DFT results

PtCu2Au7AlO2 in #156 | r2SCAN+rVV10 | plasma frequency spread Δω_p (max − min): 6.67 eV
1T-LiTiS2 in P-3m1 | GGA-PBE | E_form: -1.45 eV per atom
4H-PbI2, carriers: holes | full matrix elements in PBEsol, on HSE06's bands | hole mobility μ_h (full matrix elements): 23 cm²/(V s)
Y3InO in #221 | GGA-PBEsol | room-temperature resistivity: 23.8 micro-ohm cm
zinc-blende GaP in F-43m | r²SCAN (remark: without LO-TO splitting) | highest-frequency Γ mode without LO–TO splitting: 360 cm-1; vs measured: highest zone-centre phonon 365 cm⁻¹ (zincblende, quoted experimental phonon frequency)
KW2O6 in Fm-3m | isotropic Eliashberg theory in r2SCAN | T_c obtained from the isotropic Eliashberg equations with the r²SCAN functional: 0.0 K
CaGeAsBr3 in #156 | HSE | calculated smallest direct band-gap energy E_g,dir: 1.79 eV
LiScSe2 in R-3m | an optimally tuned hybrid (PBE-based) | tuned percentage of short-range HF exchange: 33.8 % | ⟨r²⟩ − ⟨r⟩² of the Wannier function used for tuning: 2.45 Å²
Sb5Te4 in #12 | r2SCAN, from the optical spectrum | ω_p,intra: 3.26 eV
KZn2Bi2 in #139 | r2SCAN+rVV10 | magnetic moment per atom: 0.00 μ_B/atom
La4PoO4Se in #123, temperature: 300 | GGA-PBEsol | largest principal value of the PBEsol BTE lattice thermal conductivity tensor at 300 K: 6.32 W/(m·K) | phonon thermal conductivity κ_ph in the direction of poorest heat conduction at 300 K calculated with PBEsol: 1.74 W/(m·K) | κ_L,max/κ_L,min (PBEsol, 300 K): 3.6 | directionally averaged isotopically pure lattice thermal conductivity κ_lat at 300 K from the Boltzmann transport equation with the PBEsol functional: 4.81 W/(m·K) | mean frequency-normalised phonon broadening at 300 K from Boltzmann transport with the PBEsol functional: 2.3 % | MFP above which phonons contribute half of κ_L at 300 K from the Boltzmann transport equation with PBEsol: 9.4 nm
CsGeIBr2 in #63 | r2SCAN+rVV10, averaged at 300 K | average effective mass of holes: 0.11 m_e
Na2CdSn in #194 | rev-vdW-DF2 | magnetic moment per atom: 0.00 μ_B/atom
BrCl in #63 | r²SCAN | ε_∞: 5.17
Li2ThP2 in #164 | HSE | calculated smallest direct band-gap energy E_g,dir: 1.95 eV
KNaTi2O5 in Cm | HSE | calculated VBM–CBM gap: 5.10 eV
Ir5Zn2GeB2 in #127 | a learned potential, quasi-harmonic to first order, on a structure that the potential relaxed and DFT didn't | coefficient of linear thermal expansion parallel to c at 300 K (machine learning force field): 9.0 ppm/K
Ta2W5Ru in Fmmm, wavelength: 633, thickness: 10 | GGA-PBE | minimum principal-axis plasma energy ħω_p,min: 4.65 eV | reflectance (633 nm): 63 % | plasmonic quality factor −ε_1/ε_2 at 633 nm: 0.13 | L* colour parameter: 82 | CIELAB a*: 0.00 | CIELAB yellow-blue coordinate b*: 3
LaOI in P4/nmm | r²SCAN | highest Γ-point phonon frequency without LO–TO splitting: 464 cm-1 | Raman shift of the strongest line from 120 to 400 cm⁻¹: 305 cm-1 | Raman scattering efficiency of the strongest peak in the 120–400 cm⁻¹ range: 128.2 10⁻⁹ per cm and steradian | total Raman efficiency S_tot in the 120–400 cm⁻¹ window without LO lines: 138.8 10⁻⁹ per cm and steradian | Raman area ratio A_peak/A_total (strongest peak within 120–400 cm⁻¹ over full spectrum): 18 %
Ge5Te4I2 in #8 | optB88-vdW | calculated smallest direct band-gap energy E_g,dir: 0.95 eV
Zr5F16 in #126 | HSE | mean atomic volume: 11.7 Å^3/atom
ZnSiP2 in #33 | r²SCAN | calculated smallest direct band-gap energy E_g,dir: 1.75 eV; vs measured: ZnSiP2 (I-42d): smallest direct gap 3.03 eV (80 K, thermoreflection)
ThCr2Si2-type SrPd2Sb2 | r²SCAN | solar absorption efficiency of a flat surface: 48 % | plasmonic quality factor −ε_1/ε_2 at 633 nm: 0.03 | reflectance (633 nm): 46 % | light transmittance τ_v of a layer of thickness 10 nm under daylight illumination: 41 %
Tl2MgF4 in #139 | DD-r2SCANH with spin-orbit coupling | difference between the lowest direct and fundamental band gaps (E_dir − E_g) in DD-r2SCANH: 0.00 eV
PrRhSn in P-62m | r2SCAN+rVV10 | mean atomic volume: 22.3 Å^3/atom
Ag2Te in Cmcm, no spin | HSE | mean atomic volume: 28.4 Å^3/atom; vs measured: Ag2Te (P21/c): volume 22.61 Å³/atom (diffraction)
RbFeCoH6 in #156 | r²SCAN (remark: the magnetic order is undecided) | maximum local moment m_max: 2.93 Bohr magnetons | saturation magnetisation μ_0M_s: 0.00 T | energy of the lowest non-ferromagnetic order relative to the ferromagnetic state: -1 meV per magnetic atom
YBiI6 in #162 | r²SCAN | highest Γ-point phonon frequency without LO–TO splitting: 185 cm-1 | ν (strongest Raman line): 122 cm-1 | differential Raman cross-section per unit volume of the most intense peak above 50 cm⁻¹: 1107.5 10⁻⁹ per cm and steradian | total Raman scattering efficiency above 50 cm⁻¹ (excluding LO modes): 2717.6 10⁻⁹ per cm and steradian | contribution of the strongest Raman mode to the total peak area above 50 cm⁻¹ (without longitudinal optical modes): 41 %
La2Ga3Ge4 in #64 | r²SCAN | mean atomic volume: 21.2 Å^3/atom
Ca3Co(CN)3 in P63/m | r²SCAN | mass density: 2.81 g cm⁻³ | energy above the lowest-energy combination of other phases: -16 meV per atom | cohesive energy (E_coh): 5.54 eV per atom
Heusler YPd2In | r²SCAN | width of the hyperbolic energy window: 0.00 eV | chroma: 37 | L* colour parameter: 75 | CIELAB a*: 9 | CIELAB yellow-blue coordinate b*: 36 | minimum principal-axis plasma energy ħω_p,min: 5.91 eV
K2LiAlP2 in #72 | r2SCAN+rVV10 | mean atomic volume: 22.6 Å^3/atom